Computed values

PdSnS (palladium tin sulfide) in P213 by DFT-PBEsol → cell volume per atom 19 Å³ per atom
Er2NiGa3 in Cm by DFT (r2SCAN) → ΔEf -0.7 eV/atom
Pb2RhF7 (lead rhodium fluoride) in P21/c by DFT (r2SCAN) → cell volume per atom 15 Å³ per atom; vs expt.: volume 14.57 Å³/atom (diffraction)
magnesium scandium sulfide thiospinel by DFT (r2SCAN) → cell volume per atom 22 Å³ per atom; vs expt.: volume 21.43 Å³/atom (diffraction)
Cs-Au-Tl compound CsAu2Tl in R-3m by r2SCAN+rVV10 → cell volume per atom 32 Å³ per atom
Ag3AsBr6 in R-3 by hybrid DFT (HSE06) → calculated lowest direct bandgap 3.10 eV
Zr-Sn compound Zr5Sn4 in P63/mcm by a learned potential, quasi-harmonic to first order, on a structure that the potential relaxed and DFT didn't → αc (300 K, MLIP) 10.2 ppm/°C
Ni3ZnInS2 in R-3m by DFT (r2SCAN) → cell volume per atom 15 Å³ per atom
BrCsI3 in P-6m2 by r2SCAN+rVV10 → minimum plasma energy over polarizations 0.17 eV, flat-surface absorptance averaged over the solar spectrum 63 %, plasmonic quality factor −ε1/ε2 at 633 nm 5.22, reflectance (633 nm) 38 %
TiNiP (titanium nickel phosphide) in Pnma by DFT (r2SCAN) → spin polarization of the current (negative for minority spin) 0.0 %, lowest Drude plasma frequency in any crystal direction 1.87 eV, maximum plasma frequency over all directions 2.58 eV, bulk resistivity times mean free path, ρ0λ 20.5 10⁻¹⁶ Ω m², ρ × λ (best axis) 15.0 10⁻¹⁶ Ω m², ρλ along the worst axis 27.7 10⁻¹⁶ Ω m²
CoSbTe in P213 by DFT (r2SCAN) → ΔEf -0.1 eV/atom
AsBaHHg in R3m by hybrid DFT (HSE06) → calculated band gap 1.9 eV